DFT results

orthorhombic Sr2Pd2Ag (Immm, orthorhombic), shear strain of +0.75% between the [010] and [100] directions
functional: HSE06
calculated energy band gap: 0.00 eV

cubic Ti3Ru (Pm-3n, cubic)
functional: PET-OMAD-S (machine-learned potential)
remark: without LO-TO splitting
highest Γ-point phonon frequency: 300 cm^-1

Nb6C2N (P312)
functional: HSE06
polycrystalline P-wave velocity: 7.498 km/s
shear sound speed (polycrystalline): 4.100 km/s
elastic-constant Debye temperature T_D: 570.2 K

triclinic ordered LiAl0.5Ga0.5S1.5Se0.5 (P1, triclinic)
functional: r2SCAN+D3(BJ)-ATM
calculated energy band gap: 3.78 eV

monoclinic PbSnSTe (P2/m, monoclinic)
functional: SCAN
average volume per atom: 29.0 Å³/atom

orthorhombic MnPd2 (Immm, orthorhombic)
functional: MACE-MPA-0 (machine-learned potential)
remark: not the ground state; without LO-TO splitting
highest Γ-point phonon frequency: 186 cm^-1

tetragonal W4Nb7Mo (I4/mmm, tetragonal)
functional: SevenNet-l3i5 (machine-learned potential)
bulk elastic modulus: 225 GPa

cubic ordered Sc0.25In0.75N (P-43m, cubic)
functional: HSE06
calculated energy band gap: 2.08 eV

tetragonal W2IrRu (I4/mmm, tetragonal)
functional: MS-B86bl
formation energy per atom: -0.15 eV/atom

tetragonal FeCo2PtN (P4/mmm, tetragonal)
functional: r²SCAN
magnetic moment: 1.32 Bohr magnetons per atom

PbCdSeTe (R3m)
functional: PET-OMAD-S (machine-learned potential)
average volume per atom: 27.5 Å³/atom

rhombohedral Co3NiSi4 (R3, rhombohedral)
functional: LDA
calculated energy band gap: 0.00 eV

tetragonal Fr2MoOCl5 (I4mm, tetragonal)
functional: HSE06
average volume per atom: 33.3 Å³/atom

chalcopyrite MgSiAs2 (I-42d, tetragonal), (100) plane strained biaxially by +0.8%
functional: GLLB-SC
calculated direct band gap: 2.300 eV
expt.: unstrained MgSiAs2 (I-42d): band gap 1.83 eV

double perovskite LiLa2NbO6
functional: r2SCAN+D3(BJ)
remark: without LO-TO splitting
highest Γ-point phonon frequency: 725 cm^-1

Pb6SSe3Te2 (Pmm2)
functional: HSE06
remark: doubtful: it includes the strain energy of another functional's geometry
formation energy per atom: -0.53 eV/atom

tetragonal KTaAs2 (I-42d, tetragonal)
functional: r2SCAN+SOC
average volume per atom: 33.6 Å³/atom

rhombohedral Ga2Al2BN5 (R3m, rhombohedral)
functional: r²SCAN
average volume per atom: 9.9 Å³/atom

trigonal CdHg2Zn3S6 (P3m1, trigonal)
functional: PBEsol+U
m_h* (harmonic average over directions): 0.225 m_e

HfCo2Ga (Fm-3m), -2% uniaxial strain along [111]
functional: r²SCAN
remark: without LO-TO splitting
highest Γ-point phonon frequency: 237 cm^-1

rhombohedral WPd4 (R-3m, rhombohedral)
functional: optB88-vdW
average volume per atom: 15.4 Å³/atom

tetragonal MgLaPt (P4/nmm, tetragonal)
functional: PBEsol
remark: without LO-TO splitting
highest Γ-point phonon frequency: 291 cm^-1

hexagonal AgTaCu2 (P-6m2, hexagonal)
functional: r²SCAN
average volume per atom: 15.0 Å³/atom

ilmenite CdSnO3 (R-3), -1.5% uniaxial strain along [11-20]
functional: r²SCAN
avg. transverse strain ε_T: 0.571 %

trigonal Pb3Ge2Si (P3m1, trigonal)
functional: PET-OMat-S (machine-learned potential)
bulk elastic modulus: 40 GPa

Sc6CoIr3Sn2 (I4mm)
functional: PBEsol
electronic DOS in a window of about ±0.4 eV centered on the Fermi energy: 0.499 states/eV per atom
DOS spin polarization near E_F: 4.87 %
G_H: 49.79 GPa
isotropic Young's modulus in the Voigt–Reuss–Hill (VRH) scheme: 129.5 GPa
highest zone-center phonon frequency of the computed cell: 311.1 cm^-1
maximum local spin moment: 0.469 μB

orthorhombic AgSn2Te3 (Immm, orthorhombic), +3% [010] uniaxial strain
functional: PBEsol
electronic DOS in a window of about ±0.2 eV centered on the Fermi energy: 0.383 states/eV per atom
E_strained − E_unstrained: 7.622 meV per atom
uniaxial stress (tension positive): 2.735 GPa

Mg3VO4 (P2/c), -1.2% biaxial strain in the (100) plane
functional: mTASK
maximum local spin moment: 2.720 μB

AgGaSe2 (P-4m2)
functional: r2SCAN0
calculated direct band gap: 1.830 eV
expt.: AgGaSe2 (I-42d): band gap 1.7 eV (optical absorption edge)

orthorhombic HfTaNi4Si4 (Cmmm, orthorhombic), 20 GPa
functional: HSE06
lowest zone-center optical phonon frequency (negative if imaginary): 114.2 cm^-1

ilmenite TiFeO3 (R-3)
functional: HSE06
average volume per atom: 10.4 Å³/atom
expt.: volume 10.53 Å³/atom (diffraction)

orthorhombic Sc2AgGa3 (Pmm2, orthorhombic)
functional: r²SCAN
remark: without LO-TO splitting
highest Γ-point phonon frequency: 246 cm^-1